First-principles data

formula	symmetry	case	experiment	theory	remark	result
CsBa2AsBr2	P-6m2	+1.5% biaxial strain in the (0001) plane	-	r2SCAN	without LO-TO splitting	highest phonon wavenumber at q = 0 (without LO–TO splitting) 154 cm⁻¹
rhombohedral ZnCO₃	R-3c, rhombohedral	lattice fixed to that of CdCO₃	-	LDA	doubtful	harmonic mean of the directional hole effective masses 1.955 m₀
monoclinic SnGeO₂	Cm, monoclinic	-	-	rev-vdW-DF2	-	formation energy -1.26 eV atom⁻¹
Al2AsP	R-3m	-	-	PBE	-	ρ_calc 3.800 g/cm³; avg. NN distance rNN 2.568 Å; lattice parameter a 3.636 Å; c-axis lattice parameter 18.31 Å; average distance from the As site to its 6 nearest neighbors 2.653 Å
monoclinic YSc₂N₃	P2₁/m, monoclinic	-	-	r2SCAN	doubtful: it includes the strain energy of another functional's geometry	total-energy difference E − E(ordered P2/m) -17.24 meV atom⁻¹
Hf3GeO8	P-43m	+2% biaxial strain in the (111) plane	-	vdW-DF	-	theoretical min. direct gap 4.269 eV
CdBi₂Te₄	-	two-dimensional structure, lattice fixed to that of MnBi₂Te₄	-	HSE06	-	theoretical min. direct gap 1.582 eV
rock salt CsCl	Fm-3m, cubic	-	CsCl (CsCl type, Pm-3m): band gap = 8.3 eV (mostly low-temperature values)	HSE06@PBE	-	theoretical bandgap 6.28 eV
monoclinic Hf₄PtCd	C2/m, monoclinic	-	-	PBE	-	formation energy -0.39 eV atom⁻¹
orthorhombic PbH₄	Cmcm, orthorhombic	-	-	PBEsol	-	mean atomic volume 11.5 A^3/atom
cubic Pd₂AuAg	Fm-3m, cubic	-	-	LDA	doubtful	DOS near EF (about ±0.2 eV) 0.555 states/eV per atom; average band velocity magnitude at EF 3.670 10⁵ m/s
tetragonal NaLiH₂	P4/mmm, tetragonal	(001) plane strained biaxially by -1%	-	HSEsol	-	theoretical min. direct gap 4.913 eV
monoclinic Ge₄WSiO₈	P2/m, monoclinic	-	-	PBE	-	theoretical bandgap 0.00 eV
orthorhombic TiMnO₄	Cmmm, orthorhombic	-	-	LAK	doubtful	harmonic mean of the directional hole effective masses 2.407 m₀
orthorhombic MnCoPtNi	Pmmm, orthorhombic	-	-	PBEsol	doubtful	magnetization M 1.20 μB/atom
trigonal CdHgSSe	P3m1, trigonal	-	-	PET-OMAD-S (machine-learned potential)	-	polycrystalline shear modulus in the Voigt-Reuss-Hill approximation 14.38 GPa; Young's modulus E in the Hill approximation 39.66 GPa; elastic constant C11 75.19 GPa; elastic constant C12 48.99 GPa; elastic constant C13 38.49 GPa; elastic constant C33 88.17 GPa
SnO	-	sheet	-	PBE	-	softest optical mode frequency at q = 0 (negative if unstable) 103.5 cm⁻¹
triclinic LiBH₈O₇	P-1, triclinic	-	-	PBE+D3(BJ)	-	mean atomic volume 7.6 A^3/atom
rhombohedral KCd₄As₃	R-3m, rhombohedral	-	-	r2SCAN	-	theoretical bandgap 0.00 eV
α-Ge₃N₄	-	(0001) plane strained biaxially by +3%	unstrained Ge3N4 (α, P31c): a = 8.196, c = 5.93 Å, density = 5.25 g/cm³	LDA	-	lattice parameter a 8.447 Å; c-axis lattice parameter 5.817 Å; ρ_calc 5.061 g/cm³; avg. NN distance rNN 1.848 Å; minimum first-shell distance around Ge 1.840 Å; maximum distance from Ge to its first-shell neighbors 1.874 Å
tetragonal Pb₂TiSnO₆	P4/mmm, tetragonal	-	-	PBE0	-	theoretical min. direct gap 3.798 eV
rhombohedral MgNi₄S₆	R-3, rhombohedral	uniaxial strain ε = -1% along [0001]	-	r2SCAN	-	DOS near EF (about ±0.4 eV) 0.578 states/eV per atom; E_strain 0.655 meV atom⁻¹; tension-positive uniaxial stress -1.296 GPa
orthorhombic MgSiN2	Pna21	+1% biaxial strain in the (010) plane	-	PBE	-	harmonic mean of the directional hole effective masses 1.458 m₀; E_strain 1.850 meV atom⁻¹; half-trace of the in-plane stress tensor (compression negative) 2.857 GPa
Cu3Ti4O12	Im-3	-	-	WC	doubtful: it includes the strain energy of another functional's geometry	formation energy -2.19 eV atom⁻¹
rutile MnF2	P42/mnm	-	ordered moment = 5.12 μB (for Mn, neutron powder diffraction)	HSE03	not the ground state	maximum atom-resolved spin moment 4.652 Bohr magnetons
orthorhombic CsPbBr₃	Pnma, orthorhombic	+2% strain along [100], no Poisson relaxation	-	PBE	doubtful: the result may have an error that comes from the set-up or the analysis	electron effective mass m* 0.68 m₀
monoclinic PdNi₇Si₈	Pm, monoclinic	(010) plane strained biaxially by +0.5%	-	MACE-MPA-0 (machine-learned potential)	-	E_strain 0.251 meV atom⁻¹; half-trace of the in-plane stress tensor (compression negative) 0.651 GPa
TiTaO4	Cmmm	at 10 GPa	-	WC	-	magnetization M 0.00 μB/atom
hexagonal PdCo₅	P-6m2, hexagonal	-	-	SevenNet-l3i5 (machine-learned potential)	-	polycrystalline shear modulus in the Voigt-Reuss-Hill approximation 69.95 GPa; Young's modulus E in the Hill approximation 188.8 GPa; elastic constant C11 306.1 GPa; elastic constant C12 181.2 GPa; elastic constant C13 136.2 GPa; elastic constant C33 362.3 GPa
tetragonal Sr₂TiSnO₆	I4/m, tetragonal	+1.5% strain along [001], no Poisson relaxation	-	PBEsol	-	avg. NN distance rNN 2.102 Å; minimum first-shell distance around Ti 1.954 Å; maximum distance from Ti to its first-shell neighbors 1.989 Å
α-Ti	P63/mmc	-	volume = 17.66 Å³/atom (diffraction)	PBE	-	mean atomic volume 17.4 A^3/atom
rhombohedral Pb₂SeTe	R-3m, rhombohedral	-	-	MACE-MPA-0 (machine-learned potential)	-	mean atomic volume 32.8 A^3/atom